r2SCAN (on a learned potential's structures, which DFT didn't relax again where its forces were small, with any size correction from that potential's own relaxations) gives FeAlO4 (P21/c) a migration barrier for O by vacancies in all three directions of 1.67 eV. PBEsol predicts that the (11-20) surface of hexagonal ZrO (P-62m) has a surface energy of 1.74 J/m². r²SCAN gives spinel zinc gallate a shear modulus of 87 GPa and a Young's modulus of 228 GPa. Measurements on it find a Young's modulus of 227 GPa (polycrystal). r²SCAN gives Ca2Pt8Si (P-6m2) a volume of 18.2 Å³ per atom. r2SCAN+rVV10 gives Pr(CN2)F (Cmcm) (remark: 4f moments left out) a net moment of 0.00 μB per atom. r2SCAN+rVV10 gives cubic SrZrO3 (Pm-3m) a density-of-states mass of the electrons of 1.46 mₑ, a density-of-states mass of the holes of 5.75 mₑ, an electrons' least distance to the next band, among the states near their edge of 0.00 eV, an electron mass in the lightest direction of 0.54 mₑ, an electron mass in the heaviest direction of 0.54 mₑ and a distance from the electrons' edge to the other spin's of 0.00 eV. r2SCAN+rVV10 predicts that neutral V_In in Nb6InBi (Pm-3) has a change of the net moment by a vacancy of 0.00 μB. r²SCAN gives V2Al5Ge5 (Cmcm) a bulk modulus of 105 GPa. the study of adsorption in HSE06+D4 (starting from r2SCAN's structures) gives a TiTa2Se4(20-1) slab (C2/m) an adsorption energy of O by HSE06+D4 of -0.21 eV. HSE06 predicts that GeV2O6 (P-1) (remark: the magnetic order is undecided) has a net moment of 0.22 μB per atom. r²SCAN gives SrCrReO6 (P312) a volume of 13.5 Å³ per atom. r2SCAN+rVV10 gives a ZrRuH3(110) slab (Pm-3m) a work function of 3.70 eV.